DFT results

Au3NbTa in #63 / r2SCAN-L / computed energy band gap 0.00 eV
Hf4PdGa in I422 / r2SCAN / electronic DOS in a window of about ±0.2 eV centered on the Fermi energy 0.922 states/eV per atom / polarization-averaged intraband plasma energy 3.013 eV / in-plane Drude plasma frequency 2.170 eV / bare c-axis plasma frequency ω_p,c 4.222 eV / mean ρ_0 × λ over crystal directions 17.87 10⁻¹⁶ Ω m² / ab-plane ρ × λ 27.26 10⁻¹⁶ Ω m²
CdNaP in #194 / PBEsol+D3(BJ) (remark: doubtful: it relaxed to a cell whose proportions differ from the given one's by over 8%) / E_form -0.26 eV/atom
OsSi4P4 in #1, uniaxial [010] strain of +3%, laterally clamped / HSE06 / computed minimum direct band gap 2.647 eV
BiPtBaO6 in #149, ε_[11-20] = -0.5%, uniaxial / r2SCAN (remark: without LO-TO splitting) / ω_max(Γ) 637 cm^-1
cesium hexachloroniobate(V) in #148, at 8 GPa / r2SCAN (remark: without LO-TO splitting) / ω_max(Γ) 398 cm^-1
HgPbSeTe in #187, in the SnHgSeTe lattice / rVV10 (remark: without LO-TO splitting) / ω_max(Γ) 152 cm^-1
KMgRhCl6 in P312 / PET-OMAD-S (machine-learned potential) / arithmetic mean of the Voigt and Reuss shear moduli 9.29 GPa / E_VRH 24.37 GPa / elastic constant C11 43.96 GPa / elastic constant C12 18.72 GPa / elastic constant C13 13.66 GPa / elastic constant C33 24.69 GPa
W2V2CN in #119, in the Ti2W2CN lattice / PBEsol / phonon-induced electrical resistivity parallel to the basal plane at room temperature 64.62 uOhm cm / c-axis resistivity due to electron-phonon scattering at room temperature 77.35 uOhm cm / EPC constant λ 0.867 / electron MFP at room temperature 1.794 nm
HgGaAlSeTe3 in P1 / PBEsol+D3(BJ) / hole eff. mass (directional harmonic avg.) 0.285 m₀
Cu5Cr in #65 / PET-OMat-S (machine-learned potential) / V/N 12.3 Å³ per atom
SiGe in #12, at 2 GPa / PET-MAD-S 1.6 (machine-learned potential) (remark: without LO-TO splitting) / ω_max(Γ) 495 cm^-1; vs experimental value: Si0.5Ge0.5 (diamond-type random alloy, Fd-3m): highest zone-centre phonon = 490 cm⁻¹ (film, 300 K, Raman scattering)